rutile TaO2, -0.5% biaxial strain in the (001) plane by PET-MAD-S 1.6 (machine-learned potential) => total energy per atom referenced to zero strain 0.655 meV/atom, average in-plane stress (tensile positive) -1.748 GPa
Pb2MgSn2Te5 in P4mm by r2SCAN => density 6.903 g cm⁻³, avg. NN distance rNN 3.112 angstrom, unit-cell parameter a 4.441 angstrom, c lattice constant 16.03 angstrom, mean Mg-site bond distance (CN = 6) 3.119 angstrom
Al3GaMnO7 in #67 by PBE+U => magnetic moment 0.4 μB/atom
K2Mn3GaO8 in C2/m by r2SCAN => magnetic moment 0.7 μB/atom
Ta3VSi4 in #25 by PET-OMAD-S (machine-learned potential) => cell volume per atom 15 Å³ per atom
InMn2CuTe4 in #121 by MACE-MPA-0 (machine-learned potential) => modulus of rigidity (Hill average) 14.63 GPa, VRH Young's modulus 39.14 GPa, Poisson's ratio νH in the Hill approximation 0.338, isotropic aggregate VP 3.392 km/s, polycrystalline shear wave velocity 1.679 km/s, Debye temperature ΘD from the average sound velocity 176.8 K
TaBiSr2O6 in #123 by r2SCAN => electronic DOS in a window of about ±0.2 eV centered on the Fermi energy 0.091 states/eV per atom
fluorite CeO2 by PBE => modulus of rigidity (Hill average) 65.92 GPa, VRH Young's modulus 175.3 GPa, single-crystal elastic constant C11 324.4 GPa, single-crystal elastic constant C12 95.58 GPa, single-crystal elastic constant C44 44.79 GPa [experiment: shear modulus = 82.7 GPa (cubic fluorite, ceramic, ultrasonic shear sound speed and XRD density), Young's modulus = 200 GPa (ceramic, 297 K), C11 = 403 GPa (Brillouin scattering), C12 = 105 GPa (Brillouin scattering), C44 = 60 GPa (Brillouin scattering)]